crystal	symmetry	case	method	remark	result	measured
Al7YN8	P3m1	-	GGA-PBE	-	volume 11.5 Å³ per atom	-
ErSi2	P6/mmm	+1% uniaxial strain along [0001]	GGA-PBEsol	-	lattice constant a 4.006 Å; lattice constant c 3.841 Å; density 6.950 g/cm³; mean distance to the nearest neighbour 2.544 Å; shortest distance from Si to its first shell of neighbours 2.313 Å; longest distance from Si to its first shell of neighbours 2.313 Å	unstrained ErSi2 (P6/mmm): density = 7.31 g/cm³ (X-ray density); unstrained ErSi2 (hexagonal, P6/mmm): a = 3.78 Å
copper(I) gallium oxide	R3m	+0.75% strain applied along the [11-20] axis	GGA-PBEsol	-	volume 11.9 Å³ per atom	unstrained CuGaO2 (R-3m): volume = 11.32 Å³/atom (diffraction)
Sr4MoFe3O12	P4/mmm	-3% uniaxial strain along [100]	GGA-PBEsol	doubtful	energy relative to the unstrained cell 5.952 meV/atom	-
aluminium	Fm-3m	-	GGA-PBEsol	doubtful	mean distance to the nearest neighbour 2.839 Å; mean distance from the Al site to its 12 nearest neighbours 2.839 Å	-
PtHfS2Te2	-	freestanding sheet	r²SCAN	-	density of states within about 0.2 eV of the Fermi level 0.217 states/eV per atom	-
MgHgPtGd	F-43m	-	PET-OMat-S (machine-learned potential)	-	shear modulus (Hill average) 4.36 GPa; Young's modulus (Hill average) 12.83 GPa; elastic constant C11 96.20 GPa; elastic constant C12 65.55 GPa; elastic constant C44 1.18 GPa; Poisson's ratio (Hill average) 0.472	-
MoZrS4	P-6m2	biaxially strained by -0.8% in the (0001) plane	PBE+D3(BJ)	-	volume 19.1 Å³ per atom	-